First-principles data

Within r2SCAN meta-GGA, the (001) surface plane of orthorhombic ThHo2 [Immm] is found to have a work function of 3.07 eV. Within HSE06 hybrid DFT, SrCa(O2)2 [C2] is found to have a calculated least direct gap of 5.63 eV. triclinic V2LuO6 [P-1] was studied in r²SCAN+U, where its bulk modulus equals 110 GPa. Within AFQMC on cohesion (against r²SCAN+rVV10), rhombohedral PbCaTe2 [R-3m] is found to have a correction by AFQMC to the cohesive energy of -0.13 eV per atom. Within r2SCAN meta-GGA, the (112) surface plane of tetragonal Pt2NiTa [I4/mmm] (spin-paired calculation) is found to have a surface energy of 2.26 J/m². cubic ZnSe was studied in the RPA on the bulk modulus (on r²SCAN's orbitals), where its bulk modulus by the RPA equals 69.4 GPa. In the lab, it shows a bulk modulus of 62.4 GPa. Within r2SCAN meta-GGA, the (130) surface of Mn5Co3 [Cmmm] is found to have a surface energy of 2.34 J/m². tetragonal Cu2LiAsS4 [I-42m] was studied in derived from AFQMC on cohesion (with the RPA's size correction), where its correlation contribution to the cohesive energy equals 1.85 eV per atom. Within r2SCAN meta-GGA, hexagonal Laves phase Fe2Sc [P6_3/mmc] is found to have a calculated band gap of 0.00 eV. Ho3Cu4Ge4 [Immm] was studied in r2SCAN meta-GGA, where its volume equals 17.2 Å³ per atom. Measurements on it find a volume of 17.33 Å³/atom (diffraction). Within r²SCAN+U, monoclinic V4RbO8 [C2/m] is found to have an energy of formation of -2.48 eV per atom. The (213) surface plane of scheelite-type ReNaO4 was studied in r2SCAN meta-GGA, where its surface energy equals 0.24 J/m².